SevenNet-0+D3(BJ) (machine-learned potential) predicts that hexagonal zinc sulfide (under uniaxial strain of -1% in the [11-20] direction) has a volume per atom of 19.5 A^3/atom. As measured, unstrained ZnS (P63mc) has a volume of 19.81 Å³/atom (diffraction).